Computed values

Compound  Symmetry  System  Functional  Calculated electronic band gap [eV]  expt.
monoclinic CaI2·2H2O  C2/m  -  hybrid DFT (HSE06)  5.14  -
SbIF2  Amm2  -  hybrid DFT (HSE06)  1.18  -
monoclinic Bi1 Cl5 Hg4 Se2  P21/c  -  hybrid DFT (HSE06)  3.06  band gap = 2.53 eV (powder, diffuse reflectance)
rhombohedral Cs1 Lu1 O2  R32  -  hybrid DFT (HSE06)  4.54  -
tetragonal Cs1 Cu1 Hg1 Te2  I-4m2  -  DFT (r2SCAN)  0.53  -
rhombohedral Bi1 Ga1 O3  R3c  -  DFT (r2SCAN)  3.60  -
SeBr2Cl2  P2/c  -  hybrid DFT (HSE06)  2.92  -
tetragonal Cs1 I3 Ti1  I4/mcm  -  r2SCAN+rVV10  0.89  -
MoSe2  Pnnm  -  hybrid DFT (HSE06)  0.00  MoSe2 (2H, P63/mmc): band gap = 1.1 eV (indirect, bulk)
La4O5Te  I-4m2  -  hybrid DFT (HSE06)  2.09  -
rhombohedral Bi1 Nb1 O6 Sr2  R3  -  DFT (r2SCAN)  2.93  -
orthorhombic B1 K2 Na1 P2  Immm  start: r²SCAN  GW (G0W0 from r2SCAN)  2.51  -